Simulation summary

## trigonal Ga2AlP2Sb in #156
PBE results
lowest optical phonon frequency at Γ (imaginary shown as negative): 54.33 1/cm

## wolframite NiWO4, +1.5% uniaxial strain along [001]
r2SCAN results
largest atomic spin magnetic moment: 1.649 Bohr magnetons
measured: unstrained NiWO4 (P2/c): ordered moment = 2.25 μB (single crystal, for Ni, single-crystal neutron diffraction)